Simulation summary

α-V2CuO6 (P-1)
functional: DFT (LDA)
atomic volume: 10.2 Å³/atom

Al5Cu2Rh5Nb2 (P4mm)
functional: DFT-PBEsol
atomic volume: 13.6 Å³/atom

Ga3AsPN (P21)
functional: PET-OMat-S (machine-learned potential)
atomic volume: 18.0 Å³/atom

bcc Fe
functional: EAM (force field)
atomic volume: 11.6 Å³/atom
observed: volume 11.70 Å³/atom (8 K, diffraction)